DFT results

DFT (r2SCAN) gives stannite Cu2ZnSiTe4 a unit-cell parameter a of 5.978 angstrom, a length of lattice vector c of 11.90 angstrom, a theoretical density of 5.708 g/cc and an average nearest-neighbor distance of 2.570 angstrom. In the lab, Cu2ZnSiTe4 (I-42m) shows a = 5.98, c = 11.78 Å (tetragonal) and a density of 5.77 g/cm³ (stannite, 300 K, X-ray). DFT (r2SCAN) predicts that AgCu8 [I4/mmm] (biaxial ε_∥ = +1.6%, (001) plane) has a unit-cell parameter a of 2.687 angstrom, a length of lattice vector c of 30.44 angstrom, a theoretical density of 9.313 g/cc, an average nearest-neighbor distance of 2.514 angstrom, a min. Ag–1NN distance of 2.687 angstrom and a distance from silver to the furthest atom in its first coordination sphere of 2.730 angstrom. DFT (r2SCAN) predicts that Sc3RuRh2Ga3 [P-62m] has a unit-cell parameter a of 7.304 angstrom, a length of lattice vector c of 3.203 angstrom, a theoretical density of 7.303 g/cc and an average nearest-neighbor distance of 2.663 angstrom. DFT (r2SCAN) predicts that MgZn2SeTe2 [Imm2] has a unit-cell parameter a of 4.304 angstrom, a b-axis lattice constant of 12.83 angstrom, a length of lattice vector c of 6.086 angstrom, a theoretical density of 4.836 g/cc, an average nearest-neighbor distance of 2.548 angstrom and a min. Zn–1NN distance of 2.471 angstrom. DFT (r2SCAN) predicts that Ti4CN2O [P2/m] has a unit-cell parameter a of 5.212 angstrom, a b-axis lattice constant of 3.011 angstrom, a length of lattice vector c of 5.252 angstrom, a theoretical density of 5.288 g/cc, an average nearest-neighbor distance of 2.100 angstrom and a conventional unit cell angle β of 109.5 °. DFT (r2SCAN) predicts that La2CuGaAl6 [P4mm] has a unit-cell parameter a of 4.294 angstrom, a length of lattice vector c of 10.91 angstrom, a theoretical density of 4.730 g/cc and an average nearest-neighbor distance of 2.664 angstrom. DFT (r2SCAN) gives ScF3 [Pm-3m] a unit-cell parameter a of 4.030 angstrom, a theoretical density of 2.586 g/cc, an average nearest-neighbor distance of 2.015 angstrom and an average bond length from Sc to its 6 closest atoms of 2.015 angstrom. As measured, it has a = 4.016 Å (single crystal, 300 K, synchrotron X-ray diffraction) and a density of 2.5 g/cm³. DFT (r2SCAN) gives Ni2CuSb [Fm-3m] a unit-cell parameter a of 5.924 angstrom, a theoretical density of 9.671 g/cc and an average nearest-neighbor distance of 2.565 angstrom. DFT (r2SCAN) predicts that Rb2TeO2F4 [I4/m] (-1.6% uniaxial strain along [001]) has a unit-cell parameter a of 5.949 angstrom, a length of lattice vector c of 9.646 angstrom, a theoretical density of 3.955 g/cc, an average nearest-neighbor distance of 2.130 angstrom, a min. O–1NN distance of 1.806 angstrom and a distance from oxygen to the furthest atom in its first coordination sphere of 1.806 angstrom. DFT (r2SCAN) gives Be4ZrTi [Immm] (biaxial ε_∥ = +0.5%, (001) plane) a unit-cell parameter a of 3.743 angstrom, a b-axis lattice constant of 6.164 angstrom, a length of lattice vector c of 6.553 angstrom, a theoretical density of 3.847 g/cc, an average nearest-neighbor distance of 2.309 angstrom and a min. Ti–1NN distance of 2.580 angstrom. DFT (r2SCAN) predicts that MnP-type NiSi [Pnma] (+1% biaxial strain in the (100) plane) has a unit-cell parameter a of 5.094 angstrom, a b-axis lattice constant of 3.356 angstrom, a length of lattice vector c of 5.635 angstrom, a theoretical density of 5.983 g/cc, an average nearest-neighbor distance of 2.269 angstrom and a min. Si–1NN distance of 2.269 angstrom. When NiSi (Pnma) is measured, a = 5.18, b = 3.34, c = 5.62 Å (diffraction, on the paper's own axes). When unstrained NiSi (orthorhombic, Pnma) is measured, the density is 5.92 g/cm³ (theoretical density). DFT (r2SCAN) gives VPt3 [Fmmm] a unit-cell parameter a of 5.459 angstrom, a b-axis lattice constant of 5.461 angstrom, a length of lattice vector c of 7.905 angstrom, a theoretical density of 17.93 g/cc, an average nearest-neighbor distance of 2.729 angstrom and an average bond length from V to its 12 closest atoms of 2.752 angstrom. HSE06+D3 predicts that C2BrNO [P-1] (remark: doubtful: two programs disagree under rVV10) has a unit-cell parameter a of 4.239 angstrom. hybrid DFT (HSE06) predicts that CrCdInF6 [P312] has a unit-cell parameter a of 5.648 angstrom, a theoretical density of 4.048 g/cc and an average nearest-neighbor distance of 2.054 angstrom. DFT (r2SCAN) gives Zr2AlC [R3m] a unit-cell parameter a of 3.307 angstrom, a length of lattice vector c of 22.04 angstrom, a theoretical density of 5.286 g/cc, an average nearest-neighbor distance of 2.483 angstrom and an average bond length from Zr to its 3 closest atoms of 2.291 angstrom. Experiment gives Zr2AlC (P63/mmc) a density of 5.3 g/cm³ (theoretical density from lattice parameters). hybrid DFT (HSE06) gives CdZn4Se2Te3 [R3m] (uniaxial [1-100] strain of -2%) a unit-cell parameter a of 4.218 angstrom, a length of lattice vector c of 52.89 angstrom, a theoretical density of 5.516 g/cc, an average nearest-neighbor distance of 2.568 angstrom, a min. Te–1NN distance of 2.624 angstrom and a distance from tellurium to the furthest atom in its first coordination sphere of 2.803 angstrom.